Computed values

Calculations on cubic Li4CuF7 (F-43m, no. 216) with r2SCAN yield a ΔEf of -2.6 eV atom⁻¹.
Calculations on monoclinic RbAu2Br6Cl (Cc, no. 9) with r2SCAN+rVV10 yield a volume of 31 A^3/atom.
With PBEsol+DMFT at 600 K, we obtain for β-manganese dioxide (P42/mnm, no. 136) (double counting: following, kelvin: 600) a proportion of states on the magnetic ions at that gap's poorer edge of 55 %.
With r2SCAN, we obtain for hexagonal Be2MoN3 (P63/mmc, no. 194) a ΔEf of -0.8 eV atom⁻¹.
Calculations on LiGaW2O8 (P2/c) with r2SCAN yield a ΔEf of -2.3 eV atom⁻¹.
With r2SCAN, we obtain for monoclinic RbGaSe2 (C2/c, no. 15) a theoretical band gap of 2.3 eV.
With r2SCAN, we obtain for LuAsS (Pnma) a crystal density of 7.94 g/cm^3, an energy relative to competing phases of -10 meV per atom, an energy of cohesion of 5.06 eV atom⁻¹ and a total DOS at the Fermi energy of 0.01 per eV per atom.
Calculations on Hg5Al2Br8 (P-1) with r2SCAN+D4 yield an energy relative to competing phases of -4 meV per atom.
Calculations on orthorhombic KLaZrS4 (Pmma, no. 51) with the learned potential PET-MAD, at its own relaxed structure and not DFT's yield a volume V from ML-potential-only geometry optimization of 30.17 A^3/atom, a ΔEf (MLIP-only relaxation) of -2.021 eV atom⁻¹ and an energy above hull after MLIP-only relaxation of 36 meV per atom.
With r2SCAN, we obtain for hexagonal LiGa (P63/mmc, no. 194) a crystal density of 3.77 g/cm^3, an energy of cohesion of 2.55 eV atom⁻¹ and a total DOS at the Fermi energy of 0.101 per eV per atom.
With r2SCAN, we obtain for cubic Pt7Cu (Fm-3m, no. 225) a volume of 15 A^3/atom. In the lab, it shows a volume of 14.77 Å³/atom (diffraction).
Calculations on Cr3VO6 (R-3) with r2SCAN+U yield a magnetic moment per atom of 0.0 Bohr magnetons per atom.
With r2SCAN+rVV10, we obtain for hexagonal WSi2N4 (P63/mmc, no. 194) an incompressibility of 142 GPa.
Calculations on As2Se2S (Cmc21) with DD-RSH-CAM with spin-orbit coupling yield a theoretical band gap of 1.9 eV. Measurements on As2Se2S (amorphous) find an optical gap of 1.62 eV (298 K, photon energy where absorption coefficient is about 8 cm-1, optical transmission).
Calculations on tetragonal cerium disilicide (CeSi2) (I41/amd, no. 141) with PBE yield a shear modulus μ of 46 GPa and a modulus of elasticity of 119 GPa.
With HSE06, we obtain for monoclinic TlLuF6 (P21/m, no. 11) a theoretical band gap of 5.0 eV.
Calculations on trigonal KZnGaAs2 (P3m1, no. 156) with r2SCAN yield a volume of 24 A^3/atom.
With r2SCAN, we obtain for Ni3SnSi2 (Cmc21) a ΔEf of -0.4 eV atom⁻¹.
With HSE06, we obtain for pyrite-type SiN2 a theoretical band gap of 6.7 eV.
With r2SCAN, we obtain for monoclinic Cs2NiAs2 (C2/m, no. 12) a volume of 34 A^3/atom.
With r2SCAN, we obtain for monoclinic Li3Ni2RuO6 (C2/m, no. 12) a volume of 9 A^3/atom.
With r2SCAN, we obtain for orthorhombic CsTmCdTe3 (Cmcm, no. 63) a crystal density of 5.85 g/cm^3 and an energy relative to competing phases of -14 meV per atom. Experimentally, it has a density of 6.036 g/cm³ (orthorhombic, calculated from X-ray cell).
Calculations on trigonal HgP2 (P-3m1, no. 164) with r2SCAN+D4 yield a volume of 23 A^3/atom.
With r2SCAN+rVV10, we obtain for tetragonal EuAc2O4Cl (P4/mmm, no. 123) a crystal density of 7.54 g/cm^3, an energy relative to competing phases of 121 meV per atom and an energy of cohesion of 6.22 eV atom⁻¹.